BiSb3SeTe5 in Pm; PET-OMat-S+D3(BJ) (machine-learned potential); V/N 31.4 Å3/atom
HfNb2Al in P4/mmm; optB88-vdW; V/N 18.5 Å3/atom
CsCl-type iron monosilicide, -1% biaxial strain in the (111) plane; GGA-PBEsol; V/N 10.1 Å3/atom
ordered CsNaSe0.5Te0.5 in P4mm; GGA-PBEsol; enthalpy of formation -1.06 eV per atom
Rh3Pt3Au2Zn4 in I4/mmm; HSE; density of electronic states g(E) within roughly 0.4 eV on either side of the Fermi level 0.446 states/eV per atom
MgZn5S2Se2Te2 in C2; optB88-vdW (remark: doubtful: it includes the strain energy of another functional's geometry); enthalpy of formation -0.78 eV per atom
KGe2H3O5 in P1; HSE; min. optical phonon freq. at Γ (imag. as negative) 54.64 cm-1
Co3Al in Fm-3m; PET-OMat-S (machine-learned potential); V/N 11.4 Å3/atom
Li2CaMgBrCl5 in P1; GGA-PBEsol; electron effective mass m* 0.40 mₑ
strontium orthoplumbate in Pbam; HSE; theoretical minimum direct band gap 2.836 eV; vs experiment: optical gap = 1.75 eV (roughly, at room temperature, by diffuse reflectance, on a powder)
beta-cristobalite-type germania in I-42d; HSE; V/N 16.6 Å3/atom; vs experiment: GeO2 (P42/mnm): volume = 9.22 Å³/atom (diffraction)
Sc4GeO8 in C2/m, on the lattice of Ga4GeO8; r²SCAN; ⟨d_NN⟩ 1.919 Å; average first-shell bond length around the Sc site 2.070 Å
MoRuGe in P-6m2; LDA; enthalpy of formation -0.19 eV per atom
MgPb3S4 in P3m1; r²SCAN (remark: without LO-TO splitting); highest optical phonon frequency at Γ 346 cm-1
Cu2HgGeSe2Te2 in Fmm2, +1.6% biaxial strain in the (010) plane; r²SCAN; theoretical E_g 0.00 eV
barium fluorosilicate in R-3m; r2SCAN+SOC; V/N 13.1 Å3/atom; vs experiment: volume = 13.08 Å³/atom (diffraction)
ZnPb4SSe4 in Imm2; TASK (remark: doubtful); harmonic mean of the directional hole effective masses 0.224 mₑ
Ba2Bi3 in Immm; MACE-MPA-0 (machine-learned potential); V/N 39.7 Å3/atom; vs experiment: volume = 38.43 Å³/atom (293 K, diffraction)
Mg2GeZn2O5 in R3m; GGA-PBEsol (remark: doubtful); electron effective mass m* 0.86 mₑ
LaAuSb in P3m1; PET-MAD-S 1.6 (machine-learned potential); incompressibility 59 GPa
Cs6OSe2 in P-3m1, on the lattice of Cs6OPo2; GGA-PBEsol (remark: without LO-TO splitting); highest optical phonon frequency at Γ 211 cm-1
ordered RaFe2As0.5P1.5 in Amm2; r²SCAN; density of electronic states g(E) within roughly 0.2 eV on either side of the Fermi level 0.510 states/eV per atom
Zr6WPt in I4/mmm; r²SCAN (remark: without LO-TO splitting); highest optical phonon frequency at Γ 203 cm-1
CrFe4 in I4/mmm; TM (remark: doubtful); net magnetization 1.62 μ_B/atom
ordered MgSe0.5Te0.5 in P3m1; LDA; enthalpy of formation -1.02 eV per atom
aluminum nitride in F-43m; AM05 (remark: without LO-TO splitting); highest optical phonon frequency at Γ 651 cm-1; vs experiment: AlN (F-43m): highest zone-centre phonon = 646 cm⁻¹ (film, infrared spectroscopic ellipsometry)
Sc2CoPd in P4/mmm; WC; theoretical E_g 0.00 eV
K2NaH2F in Cmcm; GGA-PBEsol; harmonic mean of the directional hole effective masses 2.767 mₑ; G_H 15.02 GPa; VRH-averaged elastic modulus E 36.87 GPa; ω_max(Γ) of the simulation cell 821.4 cm-1; excess enthalpy over a mechanical mixture of I4/mmm K3H2F and I4/mmm Na3H2F 25.04 meV per atom; ν_VRH 0.227
Al5N2P3 in R3m; rev-vdW-DF2; V/N 16.4 Å3/atom
MgSc2Ni in P4/mmm; r²SCAN; product of resistivity and electron mean free path in the ab plane 11.90 10⁻¹⁶ Ω m²; ρ_0λ along c 11.89 10⁻¹⁶ Ω m²
PbCdSn2Sb4 in I-4, +1.6% biaxial strain in the (001) plane, other dimensions held; GGA-PBEsol (remark: without LO-TO splitting); highest optical phonon frequency at Γ 160 cm-1
CdZn2S2Se in C222; Stillinger-Weber (force field) (remark: doubtful: it relaxed to a cell whose proportions differ from the given one's by over 8%); V/N 21.3 Å3/atom